Computed values

When FeCo3Si2 in C2/m is calculated with CHGNet 0.3.0 (machine-learned potential), the volume is 10.9 Å³/atom.
When the Pt-Ti-Ni-Al compound Pt3Ti2NiAl9 in #146 is calculated with EAM (force field), the volume is 17.5 Å³/atom.
When Al4Te3S3 in Cm is calculated with PBEsol, the volume is 27.2 Å³/atom.
When Sc2RuBi in P4/mmm is calculated with PBEsol, the volume is 20.5 Å³/atom.
When NaLi3C2O6 in #164 is calculated with SevenNet-l3i5+D3(BJ) (machine-learned potential), the volume is 10.7 Å³/atom.
When the lithium bismuth antimonide Li12BiSb3 in #44 is calculated with r2SCAN, the volume is 20.0 Å³/atom.
When TiMo2NbTe4Se4 in #6 is calculated with rev-vdW-DF2, the volume is 23.5 Å³/atom.
When B2 nickel monoaluminide in #221 is calculated with HSE06, the volume is 11.7 Å³/atom. Measurements on it find a volume of 11.96 Å³/atom (diffraction).